Al<sub>2</sub>AsGa<sub>2</sub>Sb<sub>3</sub> (Cm) | r2SCAN meta-GGA | average of the 4 shortest interatomic distances from the As site: 2.509 angstrom
C16 NiZr<sub>2</sub> | PET-OMat-S (machine-learned potential) | volume: 18.5 Å3/atom [observed: volume = 18.47 Å³/atom (diffraction)]